| Crystal | Space group | System | Theory | Remark | Maximum zone-center phonon frequency (no LO-TO splitting) [cm⁻¹] | experiment |
|---|---|---|---|---|---|---|
| monoclinic Ca6AuIn | #12 | - | PET-OMAD-S (machine-learned potential) | without LO-TO splitting | 191 | - |
| rhombohedral Li6SbBi | #166 | - | DFT (PBE) | without LO-TO splitting | 418 | - |
| orthorhombic LaPt2GeSi | #25 | - | PET-OMat-S (machine-learned potential) | without LO-TO splitting | 323 | - |
| SiO2 | Fd-3m | -2.4% uniaxial strain along [111] | DFT (PBEsol) | without LO-TO splitting | 1221 | unstrained SiO2 (rutile (stishovite), P42/mnm): highest zone-centre phonon 967 cm⁻¹ (Raman scattering) |
| hexagonal TiCu | #194 | - | r2SCAN meta-GGA | doubtful; without LO-TO splitting | 321 | - |
| marcasite-type OsP2 | Pnnm | - | DFT (PBE) | without LO-TO splitting | 524 | - |
| trigonal ordered HgS0.5Te0.5 | #156 | uniaxial strain ε = -2% along [0001] | DFT (PBEsol) | without LO-TO splitting | 244 | - |
| tetragonal Cr2PCl | #115 | - | BLYP | without LO-TO splitting | 356 | - |
| rhombohedral ZrRuN2 | #166 | uniaxial strain ε = +3% along [11-20] | DFT (PBEsol) | without LO-TO splitting | 607 | - |
| tetragonal TiFe3 | #123 | - | DFT (PBE) | doubtful; without LO-TO splitting | 301 | - |
| cubic Pr3CdC | #221 | - | SevenNet-l3i5 (machine-learned potential) | without LO-TO splitting | 182 | - |
| rhombohedral CuAlNBr | #160 | - | PET-OMat-S (machine-learned potential) | without LO-TO splitting | 765 | - |
| monoclinic ordered Sr0.5Ca0.5Ni2As2 | #12 | - | SevenNet-0 (machine-learned potential) | without LO-TO splitting | 226 | - |
| CrSi2 | P6422 | +2.4% uniaxial strain along [0001], other dimensions held | PET-MAD-S 1.6 (machine-learned potential) | without LO-TO splitting | 444 | CrSi2 (P6222): highest zone-centre phonon 456 cm⁻¹ (the highest Raman-active mode, at 295 K, by Raman spectroscopy, on a single crystal) |
| IrCu2Al3 | Fmm2 | - | PET-OMat-S (machine-learned potential) | without LO-TO splitting | 392 | - |
| tetragonal Ba3HfZr2O9 | #123 | - | MACE-MPA-0 (machine-learned potential) | without LO-TO splitting | 735 | - |
| tetragonal CdZn2S2Se | #119 | uniaxial strain ε = -1% along [100] | DFT (PBEsol) | without LO-TO splitting | 309 | - |
| monoclinic In2SiGeO7 | #8 | - | DFT (PBEsol) | without LO-TO splitting | 1060 | - |
| rhombohedral Bi3SbSe6 | #166 | - | GFN1-xTB (tight binding) | without LO-TO splitting | 216 | - |
| TaNbP2 | Imm2 | +1% uniaxial strain along [100] | DFT (PBEsol) | doubtful: the k-mesh, or the interpolation on it, may be too coarse; without LO-TO splitting | 399 | - |
| β-cobalt aluminide | - | biaxially strained by -1% in the (001) plane | DFT (PBE) | without LO-TO splitting | 335 | - |
| trigonal Li2ThN2 | #147 | 3 GPa | DFT (PBEsol) | without LO-TO splitting | 576 | - |
| tetragonal ordered Cd0.5Hg0.5S | #115 | applied [110]–[001] shear of +2.25% | CHGNet 0.3.0+D3(BJ) (machine-learned potential) | without LO-TO splitting | 303 | - |
| hexagonal ordered GaTe0.5Se0.5 | #187 | - | PET-OMAD-S+D3(BJ) (machine-learned potential) | without LO-TO splitting | 298 | - |
| Zr3TiN4 | P4/mmm | +1.5% biaxial strain in the (001) plane, other dimensions held | DFT (PBE) | without LO-TO splitting | 592 | - |
| tetragonal Al3As2Sb | #119 | - | DFT-LDA | without LO-TO splitting | 375 | - |
| 4H-zinc sulfide | #186 | (0001)-plane biaxial strain: +1.6%, cell clamped out of plane | DFT (PBEsol) | without LO-TO splitting | 326 | unstrained ZnS (F-43m): highest zone-centre phonon 277.5 cm⁻¹ (16 K, Raman scattering) |
| tetragonal NbSiP | #129 | - | r2SCAN meta-GGA | without LO-TO splitting | 457 | - |
| tetragonal Sc2InN3 | #139 | uniaxial strain ε = -2.25% along [001] | DFT-LDA | without LO-TO splitting | 623 | - |
| L12 Fe3Ga | - | uniaxial strain ε = -1.6% along [001] | PET-OMat-S (machine-learned potential) | without LO-TO splitting | 279 | - |
| tetragonal NaCuI2 | #123 | - | DFT-LDA | without LO-TO splitting | 210 | - |
| CsCl-type ScRu | - | uniaxial strain ε = -3% along [110] | SevenNet-l3i5 (machine-learned potential) | without LO-TO splitting | 199 | - |